Calculated properties

H2CdO2 (P-3m1) | LDA | V/N 8.9 Å³ per atom [observed: H2CdO2 (Cm): volume = 9.85 Å³/atom (diffraction)]